DFT (PBEsol) run on BaCoSO (#63), ferromagnetic order finished: magnetization M = 0.71 μ_B/atom
PW91 run on alpha-manganese(II) telluride (#194), [0001] axis strained uniaxially by -4.5% finished: magnetization M = 0.00 μ_B/atom
revTPSS run on CoCd2TeO6 (#225) finished: magnetization M = 0.32 μ_B/atom
PBE+U run on Na2Cr3TaO8 (R-3m) finished: magnetization M = 0.64 μ_B/atom
DFT (PBE) run on C15 ZrFe2 (Fd-3m), -1.5% uniaxial strain along [110] finished: magnetization M = 1.02 μ_B/atom; vs expt.: unstrained ZrFe2 (Fd-3m): net moment = 1.05 μB/atom (at 4.2 K)
vdW-DF run on Fe2CoNiB4 (Pm), -1% biaxial strain in the (001) plane finished: magnetization M = 0.19 μ_B/atom
DFT (PBEsol) run on KTiOSe (Pmm2) finished: magnetization M = 0.25 μ_B/atom
r2SCAN meta-GGA run on NiAs-type chromium antimonide (#194), [11-20] axis strained uniaxially by +1% finished: magnetization M = 1.54 μ_B/atom
DFT (PBE) run on quadruple perovskite CCTO finished: magnetization M = 0.15 μ_B/atom
PBE+U run on Na3Mn2O4 (#70) finished: magnetization M = 1.00 μ_B/atom
r2SCAN meta-GGA run on BaCaFe4O7 (#9) finished: magnetization M = 0.00 μ_B/atom
r2SCAN meta-GGA run on K2TlV3F12 (#166) finished: magnetization M = 0.33 μ_B/atom
PBEsol+U run on MnNi2Cl6, freestanding sheet finished: magnetization M = 1.00 μ_B/atom
r²SCAN+rVV10 run on HfWCoSi2 (#119) finished: magnetization M = 0.39 μ_B/atom
DFT-LDA run on CrHfC2 (R-3m), on the lattice of CrNbC2 finished: magnetization M = 0.11 μ_B/atom
r²SCAN+rVV10 run on Mn2STe (#6) finished: magnetization M = 0.00 μ_B/atom
DFT (PBEsol) run on Ni3Ga (#221) finished: magnetization M = 0.15 μ_B/atom; vs expt.: Ni3Ga (Pm-3m): saturation moment per atom = 0.122 μB (doped with 1 at.% Fe; printed per Fe atom, magnetization)
DFT (PBEsol) run on Bi2RuFeO6 (#146), under biaxial strain of +1% in the (0001) plane, other dimensions fixed finished: magnetization M = 0.39 μ_B/atom
DFT (PBE) run on BiPCr2O6 (R3) (remark: not the ground state) finished: magnetization M = 0.60 μ_B/atom
r2SCAN meta-GGA run on Cs6Cr2O7 (#14) finished: magnetization M = 0.00 μ_B/atom
DFT (PBEsol) run on FeCo3 (#47) finished: magnetization M = 1.80 μ_B/atom
DFT (PBEsol) run on Fe3Co2 (#139), ε_biax = +2.25% in the (001) plane (remark: doubtful) finished: magnetization M = 2.28 μ_B/atom
WC run on KFe2BiAs (#107), under biaxial strain of +2.25% in the (100) plane, other dimensions fixed finished: magnetization M = 0.81 μ_B/atom
DFT (PBE) run on CoAg (R-3m) finished: magnetization M = 0.85 μ_B/atom
WC run on Fe3SSe2 (#194) finished: magnetization M = 1.15 μ_B/atom
r2SCAN meta-GGA run on LiMn2HgF7 (#74) finished: magnetization M = 0.00 μ_B/atom
DFT (PBEsol) run on FeCoNi (#44) finished: magnetization M = 1.58 μ_B/atom; vs expt.: Fe0.333Co0.333Ni0.333 (alloy, Fm-3m): saturation moment per atom = 1.702 μB (5 K, SQUID magnetometry)
DFT (PBEsol) run on Cu2AgF3 (P-3m1) finished: magnetization M = 0.06 μ_B/atom
HSE03 run on La2RuMnO6 (#225) finished: magnetization M = 0.33 μ_B/atom
PBE+U run on Ni3Fe2GeO8 (#186) finished: magnetization M = 0.29 μ_B/atom
DFT (PBE) run on hcp cobalt, ε_biax = -2% in the (0001) plane finished: magnetization M = 1.55 μ_B/atom; vs expt.: unstrained Co (P63/mmc): saturation moment per atom = 1.7 μB (0 K)
DFT (PBE) run on La2RuAlO6 (#123) finished: magnetization M = 0.07 μ_B/atom